DFT results

* silver iron oxide (001) [C2/c], film thickness 7.4 Å: DFT (PBEsol) calculated bandgap energy 0.00 eV; vs measured: bulk AgFeO2 (3-layer polytype, R-3m): optical gap 1.82 eV (powder, diffuse reflectance)
* La2Ni2Ga (100) [Cmmm], film thickness 7.9 Å: r2SCAN meta-GGA calculated bandgap energy 0.00 eV